Computed values

* orthorhombic intermetallic MgMn$_2$Ir [Ama2]: MACE-MPA-0 (machine-learned potential) (remark: not the ground state) mean atomic volume 14.6 Å3/atom
* monoclinic GeSi$_3$C [Cm]: SevenNet-l3i5 (machine-learned potential) (remark: doubtful: it relaxed to a cell whose proportions differ from the given one's by over 8%) mean atomic volume 16.7 Å3/atom
* tetragonal potassium nickel selenide (KNi$_2$Se$_2$) [I4/mmm]: PBEsol mean atomic volume 19.2 Å3/atom [observed: volume 20.49 Å³/atom (300 K, diffraction)]
* ZrO2 [P42/nmc]: MACE-MPA-0 (machine-learned potential) mean atomic volume 11.8 Å3/atom [observed: volume 11.16 Å³/atom (diffraction)]
* rhombohedral NbAu$_3$Se$_3$S [R3m]: PBE mean atomic volume 28.1 Å3/atom
* hexagonal lithium sulfide (LiS) [P6$_3$/mmc]: PBE+D3(BJ) mean atomic volume 15.5 Å3/atom
* rhombohedral Sb$_2$Te$_3$ [R$\bar{3}$m]: LDA mean atomic volume 30.9 Å3/atom [observed: volume 31.97 Å³/atom (302 K, diffraction)]
* trigonal cadmium zinc oxide (CdZn$_2$O$_3$) [P3m1]: SevenNet-0 (machine-learned potential) mean atomic volume 13.8 Å3/atom
* monoclinic Mn$_2$SiGe [P2$_1$]: PET-OMat-S (machine-learned potential) mean atomic volume 12.6 Å3/atom
* HfSnGe4Si2O16 [C2/m]: r2SCAN mean atomic volume 9.6 Å3/atom
* Zn5S2Se3 [I-4m2]: PBE mean atomic volume 22.1 Å3/atom
* TiPdAlAs [Pmn21]: PET-MAD-S 1.6 (machine-learned potential) mean atomic volume 17.0 Å3/atom